[PBEsol] wurtzite zinc oxide (P6_3mc), -0.5% uniaxial strain along [1-100]: strain energy = 0.105 meV/atom, stress along the uniaxial loading direction (positive for tension) = -0.568 GPa
[PBEsol] ordered Mg0.125Hg0.875S0.125Se0.875 (P3m1): elastic stiffness coefficient c44 = 11.80 GPa, Poisson's ratio (Voigt–Reuss–Hill average) = 0.375, longitudinal wave velocity of the polycrystalline aggregate = 3.065 km s⁻¹, isotropic aggregate VS = 1.369 km s⁻¹, θD from elastic constants = 151.3 K
[vdW-DF] W3Mo (R-3m): calculated VBM–CBM gap = 0.0 eV
[PBEsol] YTlPbI6 (P312) (remark: doubtful): average electron effective mass = 1.50 mₑ
[r2SCAN] Sc2AuO2 (I4/mmm): V/N = 15 Å³ per atom
[r2SCAN] NiCu2Sn (P4/mmm): elastic stiffness coefficient c13 = 113.7 GPa, elastic stiffness coefficient c33 = 201.5 GPa, elastic stiffness coefficient c44 = 65.35 GPa, Poisson's ratio (Voigt–Reuss–Hill average) = 0.337, longitudinal wave velocity of the polycrystalline aggregate = 4.829 km s⁻¹, isotropic aggregate VS = 2.393 km s⁻¹
[PET-OMat-S (machine-learned potential)] Au2CuAl (Cmmm) (remark: without LO-TO splitting): highest Γ-point phonon frequency = 210 cm^-1
[PET-OMat-S (machine-learned potential)] BeCu2GeTe4 (I-4): G_VRH = 25.27 GPa, Young's modulus (Voigt–Reuss–Hill average) = 65.09 GPa, elastic stiffness coefficient c11 = 73.36 GPa, elastic stiffness coefficient c12 = 40.05 GPa, elastic stiffness coefficient c13 = 40.43 GPa, elastic stiffness coefficient c33 = 72.05 GPa
[r2SCAN] BiSeO (I4/mmm): average electron effective mass = 0.28 mₑ
[r2SCAN] ScGaAlN3 (I4mm), at 7.5 GPa: V/N = 10 Å³ per atom
[HISS] Fe2Co (Cmmm): magnetic moment per atom = 2.5 μB/atom
[r2SCAN] TiV4W (F-43m), -1% biaxial strain in the (001) plane (remark: without LO-TO splitting): highest Γ-point phonon frequency = 392 cm^-1
[LDA] ordered Sc0.25In0.25Al0.5N (P2/m): formation energy per atom = -1.3 eV atom⁻¹
[r2SCAN] KNaLi2Be4Sb3P (Cm): G_VRH = 26.85 GPa, Young's modulus (Voigt–Reuss–Hill average) = 65.71 GPa, highest Gamma-point phonon wavenumber of the calculated cell = 583.3 cm^-1, Poisson's ratio (Voigt–Reuss–Hill average) = 0.224, longitudinal wave velocity of the polycrystalline aggregate = 4.643 km s⁻¹, isotropic aggregate VS = 2.770 km s⁻¹
[PBEsol] Ba3SrAsBiO (Imm2): calculated VBM–CBM gap = 0.4 eV
[LDA] A15 Nb3Ir: formation energy per atom = -0.4 eV atom⁻¹
[GAM] iridium pernitride (P2_1/c), -0.75% uniaxial strain along [100]: V/N = 9 Å³ per atom
[HSE06] CdSiN2 (I-42d), at 20 GPa: calculated minimum vertical band gap = 4.121 eV
[r2SCAN+rVV10] YZr2B6 (P6/mmm): V/N = 11 Å³ per atom
[PET-MAD-S 1.6 (machine-learned potential)] BaCu2InSn (I-4m2): formation energy per atom = -0.3 eV atom⁻¹
[r2SCAN] BaPdSb2 (Cmcm): V/N = 28 Å³ per atom
[PBEsol] KBe2BO3F2 (R32), -1.5% biaxial strain in the (10-10) plane: calculated minimum vertical band gap = 6.217 eV [experiment: unstrained KBe2BO3F2 (R32): optical gap 8.43 eV (UV absorption edge)]
[r2SCAN] Sn2Ge4SeTe5 (P3m1): θD from elastic constants = 201.0 K
[HSE06] Fr2NaInF6 (Fm-3m): lowest zone-center optical phonon frequency (negative if imaginary) = 56.65 cm^-1